First-principles data

Ge2 Sb1 Sc1 Te5 in P3m1, +1% [11$\bar{2}$0] uniaxial strain
functional: rev-vdW-DF2
cell parameter a: 4.217 angstrom
c lattice constant: 17.01 angstrom
calculated density: 5.984 g/cm³
⟨d$_{NN}$⟩: 2.925 angstrom
smallest first-neighbour distance of scandium: 2.886 angstrom
d$_{max}$ from Sc to its first coordination shell: 3.025 angstrom

Ti2PtPdSi2 in Pmn21, -2.4% uniaxial strain along [001]
functional: DFT-r2SCAN
cell parameter a: 3.821 angstrom
b-axis length: 6.382 angstrom
c lattice constant: 7.189 angstrom
calculated density: 8.588 g/cm³
⟨d$_{NN}$⟩: 2.451 angstrom
smallest first-neighbour distance of titanium: 2.609 angstrom

As2 In6 P3 Sb1 in P3m1, -1.5% (0001) biaxial strain
functional: DFT-PBEsol
cell parameter a: 4.216 angstrom
c lattice constant: 21.24 angstrom
calculated density: 5.351 g/cm³
⟨d$_{NN}$⟩: 2.575 angstrom
smallest first-neighbour distance of phosphorus: 2.528 angstrom
d$_{max}$ from P to its first coordination shell: 2.568 angstrom

Cd3 Mg4 S4 Se3 in R3m, -1.2% (11$\bar{2}$0) biaxial strain
functional: DFT-PBEsol
cell parameter a: 4.112 angstrom
c lattice constant: 69.92 angstrom
calculated density: 3.845 g/cm³
⟨d$_{NN}$⟩: 2.481 angstrom
smallest first-neighbour distance of selenium: 2.533 angstrom
d$_{max}$ from Se to its first coordination shell: 2.624 angstrom

ordered ScIn$_{0.5}$Ga$_{0.5}$O$_{3}$ in P$\bar{6}$m2
functional: DFT-PBEsol
cell parameter a: 3.412 angstrom
c lattice constant: 11.87 angstrom
calculated density: 5.140 g/cm³
⟨d$_{NN}$⟩: 2.031 angstrom

ordered Ta$_{0.5}$Nb$_{0.5}$P in Imm2, -3% (010) biaxial strain
functional: DFT-PBEsol
cell parameter a: 3.208 angstrom
b-axis length: 3.412 angstrom
c lattice constant: 10.96 angstrom
calculated density: 9.300 g/cm³
⟨d$_{NN}$⟩: 2.485 angstrom
smallest first-neighbour distance of phosphorus: 2.466 angstrom

ordered Cd$_{0.25}$Hg$_{0.25}$Zn$_{0.5}$S in P3m1, -2% (0001) biaxial strain
functional: DFT-PBE
cell parameter a: 3.935 angstrom
c lattice constant: 13.51 angstrom
calculated density: 5.243 g/cm³
⟨d$_{NN}$⟩: 2.421 angstrom
smallest first-neighbour distance of cadmium: 2.512 angstrom
d$_{max}$ from Cd to its first coordination shell: 2.534 angstrom

tetragonal calcium titanium trioxide, +2.4% (001) biaxial strain
functional: DFT-r2SCAN
cell parameter a: 5.501 angstrom
c lattice constant: 7.684 angstrom
calculated density: 3.883 g/cm³
⟨d$_{NN}$⟩: 2.055 angstrom
smallest first-neighbour distance of titanium: 1.921 angstrom
d$_{max}$ from Ti to its first coordination shell: 1.987 angstrom
experiment: unstrained CaTiO3 (perovskite, Pnma): density 4 g/cm³ (approximate); unstrained CaTiO3 (tetragonal I4/mcm): a = 5.498, c = 7.783 Å (high-temperature phase, above 1498 K transition)

beta-tin elemental silicon, +1% (001) biaxial strain
functional: DFT-PBEsol
cell parameter a: 4.816 angstrom
c lattice constant: 2.613 angstrom
calculated density: 3.077 g/cm³
⟨d$_{NN}$⟩: 2.495 angstrom
smallest first-neighbour distance of silicon: 2.495 angstrom
d$_{max}$ from Si to its first coordination shell: 2.613 angstrom
experiment: Si (Fd-3m): density 2328 kg/m³, or 2.328 g/cm³ (300 K, n-type)

Ga3Al2InN3P3 in P31m, +3% biaxial strain in the (11-20) plane
functional: DFT-PBE
cell parameter a: 6.287 angstrom
c lattice constant: 6.097 angstrom
calculated density: 4.185 g/cm³
⟨d$_{NN}$⟩: 2.109 angstrom
smallest first-neighbour distance of nitrogen: 1.987 angstrom
d$_{max}$ from N to its first coordination shell: 2.047 angstrom

Cr2 Na1 Pd3 in Imma
functional: DFT-PBE
cell parameter a: 8.439 angstrom
b-axis length: 9.430 angstrom
c lattice constant: 5.484 angstrom

Mo3 Re1 S8 in Imm2, +1% (010) biaxial strain
functional: r2SCAN+D3(BJ)
cell parameter a: 3.195 angstrom
b-axis length: 24.44 angstrom
c lattice constant: 5.557 angstrom
calculated density: 5.590 g/cm³
⟨d$_{NN}$⟩: 2.394 angstrom
smallest first-neighbour distance of molybdenum: 2.395 angstrom

MnRu3Si3 in Pnma
functional: DFT-PBE
cell parameter a: 5.250 angstrom
b-axis length: 4.025 angstrom
c lattice constant: 16.77 angstrom

C4 Ge1 Pb5 in P3m1
functional: DFT-r2SCAN
cell parameter a: 3.853 angstrom
c lattice constant: 16.39 angstrom
calculated density: 9.118 g/cm³
⟨d$_{NN}$⟩: 2.345 angstrom
smallest first-neighbour distance of carbon: 2.273 angstrom
d$_{max}$ from C to its first coordination shell: 2.351 angstrom

ordered Zr$_{0.5}$Ti$_{0.5}$Se$_{2}$ in P2/m, +0.75% (100) biaxial strain
functional: r2SCAN+D3(BJ)
cell parameter a: 6.058 angstrom
b-axis length: 3.698 angstrom
c lattice constant: 6.408 angstrom
calculated density: 5.263 g/cm³
⟨d$_{NN}$⟩: 2.596 angstrom
smallest first-neighbour distance of titanium: 2.579 angstrom

As1 Ba1 Li1 in P$\bar{6}$m2
functional: DFT-PBE
cell parameter a: 4.538 angstrom
c lattice constant: 4.600 angstrom
calculated density: 4.437 g/cm³
⟨d$_{NN}$⟩: 2.909 angstrom

ErZn5 in P6/mmm
functional: DFT-PBE
cell parameter a: 5.344 angstrom
c lattice constant: 4.235 angstrom
calculated density: 7.833 g/cm³
⟨d$_{NN}$⟩: 2.698 angstrom
smallest first-neighbour distance of erbium: 3.085 angstrom
d$_{max}$ from Er to its first coordination shell: 3.409 angstrom
experiment: a = 5.388, c = 4.185 Å (diffraction)

Zr4AlN3 in P63/mmc, at 7.5 GPa
functional: DFT-PBEsol
cell parameter a: 3.180 angstrom
c lattice constant: 24.55 angstrom
calculated density: 6.703 g/cm³
⟨d$_{NN}$⟩: 2.320 angstrom
smallest first-neighbour distance of zirconium: 2.225 angstrom
d$_{max}$ from Zr to its first coordination shell: 2.275 angstrom

ordered AgGa$_{0.5}$Al$_{0.5}$S$_{2}$ in I$\bar{4}$, +2.4% (001) biaxial strain
functional: DFT-PBEsol
cell parameter a: 5.776 angstrom
c lattice constant: 10.09 angstrom
calculated density: 4.347 g/cm³
⟨d$_{NN}$⟩: 2.338 angstrom
smallest first-neighbour distance of silver: 2.528 angstrom
d$_{max}$ from Ag to its first coordination shell: 2.532 angstrom

Mg4 O7 Zn3 in R3m
functional: DFT-PBE
cell parameter a: 3.033 angstrom
c lattice constant: 51.91 angstrom
calculated density: 4.882 g/cm³
⟨d$_{NN}$⟩: 2.134 angstrom

LaYSc2O6 in P4/mmm
functional: DFT-PBEsol
cell parameter a: 4.002 angstrom
c lattice constant: 8.000 angstrom
calculated density: 5.362 g/cm³
⟨d$_{NN}$⟩: 2.158 angstrom

Sn5GeSi4 in Imm2, -3% biaxial strain in the (001) plane
functional: DFT (LDA)
cell parameter a: 4.103 angstrom
b-axis length: 20.39 angstrom
c lattice constant: 6.128 angstrom
calculated density: 5.043 g/cm³
⟨d$_{NN}$⟩: 2.496 angstrom
smallest first-neighbour distance of tin: 2.545 angstrom

Ga1 In3 N6 Sc2 in Cm, +2.4% (001) biaxial strain
functional: DFT-PBEsol
cell parameter a: 10.36 angstrom
b-axis length: 4.676 angstrom
c lattice constant: 6.321 angstrom
calculated density: 6.780 g/cm³
⟨d$_{NN}$⟩: 2.183 angstrom
smallest first-neighbour distance of nitrogen: 2.129 angstrom

KNa2VO3 in Pnma
functional: PBE+U
cell parameter a: 6.666 angstrom
b-axis length: 6.452 angstrom
c lattice constant: 10.32 angstrom